DFT results

crystal  space group  system  theory  result  experiment
Al₂NP  R3̄m, rhombohedral  -  DFT (PBE)  Debye temperature derived from elastic moduli 524.5 K  -
lithium gold tantalum oxide (LiAuTa₂O₆)  R3, rhombohedral  -  DFT (PBEsol)  average electron effective mass 0.84 m0  -
GeSi₂  P3̄m1, trigonal  -1.2% (0001) biaxial strain  DFT (PBEsol)  energy relative to the unstrained structure 3.933 meV atom⁻¹; average in-plane stress (tensile positive) -2.525 GPa  -
copper manganese tin oxide (Cu₂MnSnO₄)  I4̄2m, tetragonal  -  DFT (PBE)  ρ_calc 5.601 g/cm3; mean nearest-neighbor separation 2.052 angstrom; lattice constant a 4.854 angstrom; cell length c 9.180 angstrom; average distance from the O site to its 4 nearest neighbors 2.065 angstrom  -
TaGeSi  I4mm, tetragonal  +1.5% (001) biaxial strain  DFT (PBEsol)  DOS within ~0.2 eV of EF 0.286 states/eV per atom; ⟨vF⟩ 7.636 10⁵ m/s; energy relative to the unstrained structure 7.354 meV atom⁻¹; average in-plane stress (tensile positive) 5.295 GPa  -
CoAgCu2  C2/m  +1% biaxial strain in the (001) plane  DFT-LDA  magnetic moment 0.38 μ_B/atom  -
intermetallic Ni₃CuAl₄  P4/mmm, tetragonal  +1.5% [001] uniaxial strain  PET-OMat-S (machine-learned potential)  V/N 12.3 Å³ per atom  -
intermetallic MgLi₂  Fd3̄m, cubic  -  MEAM (force field)  lowest zone-center optical phonon frequency (negative if imaginary) -35.07 cm-1  -
lead indium niobium oxide (Pb₂InNbO₆)  Amm2, orthorhombic  -  revPBE  average electron effective mass 0.81 m0  -
trirutile-type Li₂TiF₆  -  uniaxially strained by -1.5% along [100], zero transverse strain  DFT (PBE)  energy relative to the unstrained structure 0.657 meV atom⁻¹; stress along the uniaxial loading direction (positive for tension) -1.251 GPa  -
cesium nickel iron arsenide (CsNiFeAs₂)  I4̄m2, tetragonal  -  DFT (PBE)  V/N 22.4 Å³ per atom  -
W₂Mo₂S₃Se₅  Cm, monoclinic  +2% (100) biaxial strain  r2SCAN+D3(BJ)  V/N 20.1 Å³ per atom  -
intermetallic Mo₄IrPt₂Ag  Pmm2, orthorhombic  -0.75% (001) biaxial strain  DFT-LDA  DOS within ~0.2 eV of EF 0.658 states/eV per atom; energy relative to the unstrained structure 3.034 meV atom⁻¹; average in-plane stress (tensile positive) -4.636 GPa  -
intermetallic FeCoPtNi  Pmmm, orthorhombic  +4.5% [010]/[100] shear strain  DFT (PBEsol)  magnetic moment 1.39 μ_B/atom  unstrained Fe0.25Co0.25Ni0.25Pt0.25 (alloy, Fm-3m): saturation moment per atom = 1.456 μB (50 K, isothermal magnetization curve)
tungsten molybdenum sulfide (WMoS₄)  -  isolated sheet, uniaxially strained in-plane by -2%, normal to a shortest lattice vector  DFT (PBE)  electron affinity χ 4.07 eV  -
ZrOS  P3m1, trigonal  -  vdW-DF  average electron effective mass 1.41 m0  -